Calculated properties

compound  space group  system  measured  method  remark  result
Al2CaS4  No. 111  -  -  r2SCAN  -  formation enthalpy -1.5 eV per atom
MgLu2SiO6  I4/m  -  -  DD-r²SCANH  -  calculated band gap E_g 6.5 eV
ZrAl2Ga  I4/mmm  -  -  HSE06  -  calculated band gap E_g 0.0 eV
MgZn3Se3Te  P3m1  +0.5% biaxial strain in the (11-20) plane  -  PET-OMAD-S (machine-learned potential)  -  atomic volume 25 Å3/atom
AgIrW2  No. 47  -  -  r2SCAN  -  formation enthalpy 0.3 eV per atom
Ba2ScAsO6  Fm-3m  -  -  LMBJ  doubtful  m_h* (harmonic average over directions) 1.570 m_0
Al2Ga2NAs3  Pmm2  -  -  HSE06  -  density 4.675 g/cm³; mean nearest-neighbour (NN) spacing 2.279 Å; a-axis lattice constant 3.784 Å; unit-cell parameter b 3.840 Å; c lattice constant 10.57 Å; mean distance between the nitrogen site and the 4 closest atoms 2.090 Å
Ir2FeCr  No. 119  -  -  r2SCAN  -  density of states within about 0.2 eV of the Fermi energy 0.966 states/eV per atom; average Fermi velocity 3.131 10⁵ m/s; spin polarisation of the electronic states near the Fermi level 28.81 %; max. atomic spin moment m_s 2.921 μ_B
GaBP2  No. 115  -  -  LDA  -  calculated minimum vertical band gap 0.670 eV
2H-WSe2  No. 194  external pressure of 1 GPa  WSe2 (P63/mmc) at ambient pressure: smallest direct gap 1.69 eV (0 K, reflectance of the A exciton)  GFN1-xTB (tight binding)  -  calculated minimum vertical band gap 2.014 eV
LiTiPtAl  F-43m  on the lattice of LiTiPtIn  -  mBJ  -  calculated minimum vertical band gap 1.364 eV
InSbTeO6  No. 149  -  -  PBEsol  -  formation enthalpy -1.2 eV per atom
VPd2Au  P4/mmm  +0.75% uniaxial strain along [100]  -  SevenNet-0 (machine-learned potential)  -  atomic volume 15 Å3/atom
SrPt3Ga2  P6/mmm  -  -  r2SCAN  -  phonon-limited basal-plane resistivity at 300 K 34.19 μΩ-cm; ρ_c (phonon-limited, 300 K) 4.354 μΩ-cm; electron-phonon coupling strength λ 0.323; electron mean free path (EMFP) at 300 K 14.67 nm
delafossite InCuO2  -  +1.2% shear, axes [11-20] and [1-100]  -  HISS  -  calculated minimum vertical band gap 3.685 eV; strain energy 0.382 meV/atom; shearing stress (τ) 0.755 GPa
Y2La2O  No. 123  -  -  HSE06  -  atomic volume 27 Å3/atom
Ag2Ti  No. 191  -  -  r2SCAN  -  formation enthalpy 0.1 eV per atom
ordered In0.5Al0.5P0.375As0.625  No. 8  -  -  PBEsol  -  softest optical mode frequency at q = 0 (negative if unstable) 41.88 cm^-1
Zn3SSe2  No. 156  -  -  AM05  -  calculated minimum vertical band gap 1.407 eV
Mo3SSe3Te2  P3m1  on the lattice of Zr3SSe3Te2  -  HSE12s  -  magnetic moment 0.7 μB/atom
InCu2  No. 63  biaxially strained by +1% in the (001) plane  -  CHGNet 0.3.0 (machine-learned potential)  -  atomic volume 16 Å3/atom
GaAs  No. 194  -  -  WC  -  density of states within about 0.2 eV of the Fermi energy 0.433 states/eV per atom; average Fermi velocity 8.077 10⁵ m/s
Al7Zr4B  No. 187  -  -  r2SCAN  -  formation enthalpy -0.4 eV per atom
Sn2TiS3Se3  No. 156  -  -  rVV10  doubtful: the gap is so narrow that the bands may be inverted  effective mass of electrons 0.53 m_0